Calculated properties

GGA-PBE run on LiMnNiGe (#216) finished: largest atomic magnetic moment = 3.50 μB, net magnetization = 0.93 T, absolute DOS spin polarization at E_F = 100 %, E(lowest non-FM order) − E(FM) = 198 meV per magnetic atom
GGA-PBE run on RbPrTe2 (R-3m) (remark: 4f moments left out) finished: net spin moment = 0.00 μB per atom
r2SCAN+rVV10 run on Li4CaEuSi2 (#166) finished: heat of formation = -0.36 eV per atom
r2SCAN+rVV10 run on NaC6 (#191) finished: heat of formation = 0.02 eV per atom
GGA-PBEsol run on CsTlO2 (#166) finished: PBEsol thermal expansion mode cancellation ratio −α_neg/α_pos at room temperature = 0.0 %
r²SCAN run on LiIn2SbO6 (#31) finished: heat of formation = -1.86 eV per atom
r²SCAN run on Si3As2P (#10) finished: average volume per atom = 27.6 Å³/atom
r²SCAN run on MoReB(131) surface (#69) finished: E_vac − E_F = 4.90 eV
rev-vdW-DF2 run on CsGeBr2Cl (Cm) finished: calculated bandgap energy = 0.91 eV
GGA-PBE run on CsZn2F5 (Cc) finished: calculated bandgap energy = 3.65 eV
GGA-PBE run on LiCrF4 (#13) finished: net spin moment = 0.50 μB per atom
r2SCAN+U run on CaMnF5 (C2/c) finished: heat of formation = -3.41 eV per atom
r2SCAN+rVV10 run on BaPtN (#63) finished: average volume per atom = 22.5 Å³/atom
r2SCAN+U run on MnVO3 (#9) finished: largest atomic magnetic moment = 4.06 μB, net magnetization = 0.00 T, E(lowest non-FM order) − E(FM) = -7 meV per magnetic atom
r2SCAN+U run on Ca7Mn3F20 (R-3m) finished: largest atomic magnetic moment = 4.32 μB, net magnetization = 0.00 T, E(lowest non-FM order) − E(FM) = -4 meV per magnetic atom
r2SCAN+rVV10 run on Cs3SbO4 (I-42m) finished: heat of formation = -1.72 eV per atom
r²SCAN run on AlPaMoO7 (#160) finished: calculated direct gap E_g^dir = 3.49 eV
r²SCAN run on BaPd2Zn2 (I4/mmm) finished: crystal density = 7.54 g/cm3, ΔE vs. competing phases = 58 meV/atom, cohesive energy of the solid = 3.16 eV per atom, electronic density of states at the Fermi level N(E_F) = 0.34 per eV per atom
r²SCAN run on K2TeO4 (Fd-3m) finished: average volume per atom = 17.9 Å³/atom [expt.: K2TeO4 (Pnma): volume 18.52 Å³/atom (diffraction)]
r²SCAN run on CsKAuP (Ama2) finished: net spin moment = 0.00 μB per atom
rev-vdW-DF2 run on 3R-GaSe finished: net spin moment = 0.00 μB per atom
GGA-PBE run on Tl8TeSe3 (#166) finished: heat of formation = -0.34 eV per atom
r²SCAN run on Li2GeAs2 (#72) finished: crystal density = 3.73 g/cm3, cohesive energy of the solid = 2.98 eV per atom
r²SCAN run on ZrOSe (#198) finished: average volume per atom = 16.6 Å³/atom